Crystal & Space group & expt. & Method & Volume per atom [Å^3/atom] \\
\hline
ordered Zr0.5Ti0.5Te2 & P2/m & - & PBE+D3(BJ) & 26.5 \\
ordered Cs0.5Rb0.5NiCl3 & P-6m2 & - & MACE-MPA-0+D3(BJ) (machine-learned potential) & 25.9 \\
niobium disulphide (NbS2) & P-3m1 & - & vdW-DF & 21.3 \\
ordered Si0.25Ge0.75 & Cmcm & - & LDA & 21.9 \\
PdPTe & Cm & - & LDA & 19.2 \\
MgZnO2 & Pmc21 & - & PW91 & 12.2 \\
SnZrHf2O8 & Immm & - & PBEsol & 12.4 \\
Mg5CdPb6O12 & I4mm & - & rVV10 & 18.2 \\
tetragonal tungsten disilicide & - & volume 13.48 Å³/atom (diffraction) & optB88-vdW & 13.8 \\
Zr2Al4C5 & R-3m & Zr2Al4C5 (R3m): volume 11.86 Å³/atom (diffraction) & PET-MAD-S 1.6 (machine-learned potential) & 12.1 \\
ZrNb3C2N2 & P3m1 & - & PBEsol & 11.0 \\
ordered LiGa0.5Al0.5O2 & C2/m & - & SevenNet-0 (machine-learned potential) & 8.7 \\
SnCuAg2 & P2_1/m & - & SevenNet-0 (machine-learned potential) & 17.8 \\
Heusler GaMnCo2 & Fm-3m & - & MACE-MPA-0 (machine-learned potential) & 11.8 \\
Ni2CoFeB2 & Fmm2 & - & r2SCAN & 8.8 \\
Ca3NAs & Pnma & volume 21.45 Å³/atom (diffraction) & MACE-MPA-0 (machine-learned potential) & 21.6 \\
Ga3NPAs & Cm & - & PBEsol & 17.5 \\
In4GaAs5 & Imm2 & - & PBEsol & 27.1 \\
niobium phosphide (NbP) & P-6m2 & - & SevenNet-l3i5 (machine-learned potential) & 16.1 \\
Pt3Pd3Fe2 & Fmm2 & - & EAM (force field) & 13.8 \\
4H-SiC & P63mc & SiC (R3m): volume 10.36 Å³/atom (diffraction) & PBEsol & 10.4 \\
Ni5Gd & P6/mmm & volume 13.76 Å³/atom (diffraction) & PET-OMat-S (machine-learned potential) & 13.6 \\
3R-tantalum(IV) sulfide & - & TaS2 (Fmm2): volume 35.06 Å³/atom (diffraction) & PBE+rVV10L & 19.7 \\
Ti2HfCN2 & Imm2 & - & PET-OMat-S (machine-learned potential) & 10.6 \\